First-principles data

Hf2ZrCrN2 (space group Amm2) | PET-OMat-S (machine-learned potential) | mean atomic volume: 14.3 Å³/atom
YAl (space group Pm-3m) | DFT-LDA | mean atomic volume: 22.0 Å³/atom
W2V3C5 (space group P-6m2) | GGA-PBEsol | mean atomic volume: 9.6 Å³/atom
CaCd2Ag2 (space group I4/mmm) | optB88-vdW | mean atomic volume: 23.8 Å³/atom
Al3BN3Sb (space group P3m1) | r²SCAN | mean atomic volume: 13.0 Å³/atom
ordered Mg0.5Zn0.5Se0.25Te0.75 (space group P-4m2) | vdW-DF | mean atomic volume: 32.2 Å³/atom
CdInPSe (space group R3m) | PET-OMAD-S (machine-learned potential) | mean atomic volume: 26.7 Å³/atom
Au3In (space group Pm-3m) | DFT-LDA | mean atomic volume: 17.6 Å³/atom; vs measured: Au3In (Pmmn): volume 17.98 Å³/atom (diffraction)
NiAs-type SnCu | r²SCAN | mean atomic volume: 18.6 Å³/atom; vs measured: volume 19.33 Å³/atom (diffraction)
InAl6N7 (space group R3m), -0.5% [0001] uniaxial strain | GGA-PBEsol | mean atomic volume: 11.1 Å³/atom
HfMoGe (space group Pnma), +1% biaxial strain in the (010) plane | r²SCAN | mean atomic volume: 17.2 Å³/atom
MgAg2SiS4 (space group I-4) | PET-OMat-S (machine-learned potential) | mean atomic volume: 22.1 Å³/atom
CaZn4S4Se (space group R3m) | r²SCAN | mean atomic volume: 22.1 Å³/atom
YScCu2Ga2 (space group P-3m1), under 3 GPa pressure | GGA-PBEsol | mean atomic volume: 16.8 Å³/atom
Mg3Rh2Ir (space group Cmmm) | PET-OMat-S (machine-learned potential) | mean atomic volume: 15.2 Å³/atom
orthorhombic PdSn | r²SCAN | mean atomic volume: 19.5 Å³/atom; vs measured: volume 18.74 Å³/atom (diffraction)